PBEsol run on RhFeBaP₂ (space group I4̄m2, tetragonal) finished: mean atomic volume = 18.3 A^3/atom
PET-OMat-S (machine-learned potential) run on Al₂Ni₃PdTi₂ (space group P4̄m2, tetragonal) finished: mean atomic volume = 13.4 A^3/atom
PBEsol run on BeCd₄Te₅ (space group R3m, rhombohedral) finished: formation energy = -0.32 eV/atom
r2SCAN+D3(BJ) run on AlSBr (space group P3m1) finished: formation energy = -1.35 eV/atom
PBEsol run on γ-Si₃N₄, +1% biaxial strain in the (111) plane finished: calculated lowest direct band-gap energy E_dir = 3.067 eV; vs expt.: unstrained Si3N4 (Fd-3m): band gap 5.05 eV
PBEsol run on Al₂In₂NAs₃ (space group P4̄m2, tetragonal) (remark: without LO-TO splitting) finished: highest Γ-point phonon frequency = 415 cm^-1
r2SCAN run on Ca₃SSe₂ (space group P3̄m1, trigonal), at 0.5 GPa finished: lattice parameter a = 4.133 Å, unit-cell edge length c = 10.13 Å, calculated density = 3.438 g/cm³, average nearest-neighbor distance = 2.912 Å, shortest Se nearest-neighbour distance = 2.945 Å, distance from Se to its farthest first-shell neighbor = 2.946 Å
r2SCAN run on NbZrN₂ (space group P4/mmm, tetragonal), +1.12% shear strain between [110] and [001] finished: mean density of states in a window of roughly ±0.2 eV centred on EF = 0.442 states/eV per atom, mean Fermi speed = 8.391 10⁵ m/s, E(ε) − E(0) = 0.434 meV per atom, σ_shear = 1.149 GPa
r2SCAN run on GaCo₃Sc₂ (space group R3̄m, rhombohedral), -0.5% uniaxial strain along [1-100] finished: mean density of states in a window of roughly ±0.2 eV centred on EF = 1.149 states/eV per atom, E(ε) − E(0) = 0.212 meV per atom, axial stress under uniaxial loading (tensile positive) = -0.933 GPa
r2SCAN run on CdBeGe₂As₄ (space group I4̄, tetragonal) finished: calculated lowest direct band-gap energy E_dir = 0.721 eV
evGW@r2SCAN run on R-Nb₂O₅ finished: calculated lowest direct band-gap energy E_dir = 5.197 eV; vs expt.: Nb2O5 (orthorhombic, Pbam): band gap 3.5 eV
r2SCAN+D3(BJ) run on PtZrS₃Te (space group P3m1, trigonal) finished: formation energy = -1.12 eV/atom
r2SCAN run on LaYCu2 (space group Fm-3m) finished: mean density of states in a window of roughly ±0.2 eV centred on EF = 0.678 states/eV per atom, Drude plasma energy ħω_p averaged over directions = 5.008 eV, direction-averaged ρλ = 11.61 10⁻¹⁶ Ω m²
r2SCAN run on Cs4TeSeS4 (space group Cm) finished: calculated density = 3.933 g/cm³, average nearest-neighbor distance = 2.812 Å, lattice parameter a = 11.31 Å, unit-cell edge length b = 7.842 Å, unit-cell edge length c = 8.249 Å, lattice angle β of the conventional cell = 90.63 °
PBEsol run on In5GaP5As (space group P3m1) finished: softest optical mode frequency at q = 0 (negative if unstable) = 31.94 cm^-1
PBEsol run on Li₂K₂SeTe (space group P4mm, tetragonal) finished: hole eff. mass (directional harmonic avg.) = 0.862 m_0, Voigt–Reuss–Hill shear modulus = 14.34 GPa, E_Hill = 35.73 GPa, second-order elastic constant C11 = 46.89 GPa, second-order elastic constant C12 = 8.86 GPa
PBEsol run on CrNb₃ (space group P4/mmm, tetragonal) finished: Debye temperature (elastic) = 270.5 K
MS2 run on InSrClBr₂ (space group P2₁/m, monoclinic) (remark: doubtful: it includes the strain energy of another functional's geometry) finished: formation energy = -1.73 eV/atom
HSE06 run on Fr2MgZnI6 (space group P-3m1) finished: calculated bandgap energy = 3.15 eV
r2SCAN run on Nb2MoRu4Cu (space group P4/mmm) finished: mean atomic volume = 14.7 A^3/atom
PBEsol+U run on Mg2Be3S4Se (space group Imm2) finished: hole eff. mass (directional harmonic avg.) = 0.750 m_0
r2SCAN+D4 run on KCs₂OCl (space group P4/mmm, tetragonal) finished: formation energy = -1.54 eV/atom
PBEsol run on MgB₂Se₂S₂ (space group Cm, monoclinic) finished: formation energy = -0.51 eV/atom
MS2 run on AgLuMg₂ (space group F4̄3m, cubic) finished: formation energy = -0.13 eV/atom